Calculated properties

ZnPb (R-3m, #166) by PBE -> density of states within about 0.2 eV of the Fermi level 0.440 states/eV per atom, mean Fermi velocity 12.68 10⁵ m/s
TaReS2Se2 (P-6m2, #187) by PBE+D3(BJ) -> volume 19.3 Å³/atom
NaInW2O8 (P2, #3) by PBE+U -> computed smallest direct gap 2.768 eV
PbTiO2Te (I4mm) by r²SCAN+rVV10 -> computed band gap 0.00 eV
LiAgPbN2 (P-4m2, #115) by PBEsol -> lowest optical phonon at the zone centre (negative if imaginary) 23.15 cm⁻¹
Bi2S3 (R-3m, #166), ε_biax = +1.5% in the (0001) plane by PET-MAD-S 1.6+D3(BJ) (machine-learned potential) -> lowest optical phonon at the zone centre (negative if imaginary) 39.24 cm⁻¹
β-Mg3As2 (P-3m1, #164) by PET-OMat-S+D3(BJ) (machine-learned potential) -> elastic constant C44 31.02 GPa, Poisson's ratio (Hill average) 0.297, longitudinal speed of sound in a polycrystal 5.165 km/s, transverse speed of sound in a polycrystal 2.777 km/s, elastic Debye temperature 337.2 K
Sr3ZrRuO7 (I4mm), at 4 GPa by HSE06 -> magnetic moment 0.17 μB/atom
SrIn2Ag (P4/mmm, #123), uniaxial [100] strain of -1.5% by PET-OMat-S (machine-learned potential) -> energy relative to the unstrained cell 0.596 meV/atom, uniaxial stress, positive in tension -0.500 GPa
Se (P3121, #152), strained +2.4% in shear between [0001] and [11-20] by PBEsol -> computed smallest direct gap 0.383 eV [observed: unstrained Se (P3221): smallest direct gap 1.95 eV (at an unstated temperature)]
ZrTi2N3 (P-3m1, #164) by r2SCAN -> density of states within about 0.2 eV of the Fermi level 0.347 states/eV per atom
CoPtSi2 (P21, #4), ε_biax = +1.5% in the (010) plane by PBE -> volume 13.0 Å³/atom
ordered Sn0.5Si0.5O2 (F-43m, #216) by PET-MAD-S 1.6+D3(BJ) (machine-learned potential) -> shear modulus (Hill average) 23.28 GPa, Young's modulus (Hill average) 65.68 GPa, elastic constant C11 137.6 GPa, elastic constant C12 115.3 GPa, elastic constant C44 37.90 GPa
TiWO5 (I4mm, #107), at a pressure of 9 GPa by HSE06 -> computed band gap 2.18 eV
PtIrSi (F-43m, #216) by MACE-MPA-0 (machine-learned potential) -> volume 15.2 Å³/atom
GaB5N3P3 (P3m1, #156) by LDA -> formation energy -0.45 eV/atom
ordered Mg0.75Cd0.25 (Pm-3m, #221), same cell size and shape as Mg3Tm by PBE+U -> elastic constant C44 6.80 GPa, Poisson's ratio (Hill average) 0.288, longitudinal speed of sound in a polycrystal 2.872 km/s, transverse speed of sound in a polycrystal 1.568 km/s, elastic Debye temperature 173.7 K [observed: unstrained Mg0.75Cd0.25 (P63/mmc): Debye temperature 290 K (calorimetric, low-temperature limit)]
Sc2CO (R-3m, #166) by MACE-MPA-0 (machine-learned potential) -> volume 12.1 Å³/atom
LaAuAl3 (I4mm, #107), at a pressure of 1.5 GPa by PW91 -> density of states within about 0.2 eV of the Fermi level 0.254 states/eV per atom
BiSbTe3 (R3m, #160), ordered, space group R3m, 50% unlike pairs by PET-OMat-S+D3(BJ) (machine-learned potential) -> energy relative to the P21/m order 0.539 meV/atom
ZrNBr (Pmmn), on the lattice of ZrNI by r2SCAN -> hole mass (harmonic mean over directions) 0.890 m_e
LuYNi4Si4 (C2/m, #12), ε_biax = -1.5% in the (001) plane by PBEsol -> volume 14.1 Å³/atom
Ga3P2As (P3m1), -0.8% biaxial strain in the (0001) plane by GLLB-SC -> computed smallest direct gap 2.204 eV
LiInTe2 (R3m) by PBEsol -> lowest optical phonon at the zone centre (negative if imaginary) 28.75 cm⁻¹
ordered Mg0.5Zn0.5O (P-4m2, #115), ε_biax = -1.6% in the (110) plane by PBE -> hole mass (harmonic mean over directions) 0.798 m_e, energy relative to the unstrained cell 2.340 meV/atom, mean in-plane stress, positive in tension -1.856 GPa
Hf2NbSe6 (Immm, #71) by PBEsol (remark: doubtful: it includes the strain energy of another functional's geometry) -> formation energy -0.76 eV/atom
TiAl (P-6m2), +1.6% biaxial strain in the (11-20) plane by EAM (force field) -> energy relative to the unstrained cell 3.164 meV/atom, mean in-plane stress, positive in tension 1.748 GPa
Sn3Si2C3 (Amm2, #38), at a pressure of 3 GPa by PBE -> density of states within about 0.2 eV of the Fermi level 0.382 states/eV per atom
wurtzite AlN (P63mc), -1.6% biaxial strain in the (0001) plane by AM05 -> volume 10.3 Å³/atom [observed: unstrained AlN (P63mc): volume 10.43 Å³/atom (diffraction)]
FeCoPtNi (Pmmm, #47), uniaxially strained by +2% along [010], zero transverse strain by PBE -> density of states within about 0.2 eV of the Fermi level 0.689 states/eV per atom, spin polarisation near the Fermi level -44.43 %, largest spin moment on one atom 2.915 μB
Sc2BiO4Br (P4/mmm, #123) by PBEsol -> hole mass (harmonic mean over directions) 1.230 m_e
Zn2SnSiO6 (R3) by vdW-DF -> electron effective mass 0.24 m_e